Simulation summary

At the r2SCAN+rVV10 level, TlCl2 (space group P4/nbm) shows a bulk modulus B of 20 GPa.

At the r2SCAN+rVV10 level, KCdP (space group P4/nmm) shows a bulk modulus B of 36 GPa.

At the r2SCAN level, V5NiGa2 (space group P-4m2) shows a bulk modulus B of 187 GPa.

According to r2SCAN, Li2Si2S5 (space group I-4) has a bulk modulus B of 6 GPa.

According to r2SCAN, Ba2Zn2Pt2F3 (space group P4/nmm) has a bulk modulus B of 69 GPa.

At the r2SCAN level, Nd4Zn3Al (space group Im-3m) shows a bulk modulus B of 56 GPa.

According to PBE, Ti3MoAl2 (space group P-3m1) has a bulk modulus B of 135 GPa.

According to r2SCAN, Yb4Mg3Al (space group Im-3m) has a bulk modulus B of 35 GPa.

According to PBE, TmCoNi3B4 (space group Pmn2_1) has a bulk modulus B of 217 GPa.

At the r2SCAN level, MgB2C2 (space group Pmma) shows a bulk modulus B of 171 GPa.

According to PBE, V2MoN3 (space group P63/mmc) has a bulk modulus B of 340 GPa.

According to r2SCAN, ZrSiS (space group P4/nmm) has a bulk modulus B of 133 GPa. In experiments on it, the bulk modulus is 141 GPa (tetragonal PbFCl-type, high-pressure synchrotron XRD).

According to PBE, strontium hexaboride (SrB6) (space group Pm-3m) has a bulk modulus B of 147 GPa.

According to r2SCAN, AgPdF6 (space group P-1) has a bulk modulus B of 36 GPa.

At the r2SCAN level, lanthanum vanadate (LaVO4) (space group P3_121) shows a bulk modulus B of 39 GPa. Experimentally, LaVO4 (P21/c) has a bulk modulus of 106 GPa (equation of state).

According to r2SCAN, Sr2EuGa6 (space group P6/mmm) has a bulk modulus B of 49 GPa.

At the r2SCAN+rVV10 level, Ba2AuN (space group Fd-3m) shows a bulk modulus B of 46 GPa.

At the PBE level, GdPt9 (space group R-3m) shows a bulk modulus B of 205 GPa.

According to r2SCAN, RuIr (space group P-6m2) has a bulk modulus B of 361 GPa.

According to r2SCAN+U, delafossite PdCrO2 has a bulk modulus B of 189 GPa.

At the r2SCAN+U level, NiMnAl2O6 (space group R3) shows a bulk modulus B of 233 GPa.

According to r2SCAN, Mo2CrSi6 (space group Fmmm) has a bulk modulus B of 215 GPa.

According to r2SCAN, GdCr2B6 (space group Immm) has a bulk modulus B of 237 GPa.

According to r2SCAN, thallium bismuth sulfide (TlBiS2) (space group R-3m) has a bulk modulus B of 46 GPa. In experiments on it, the bulk modulus is 37.65 GPa (powder, equation of state under pressure).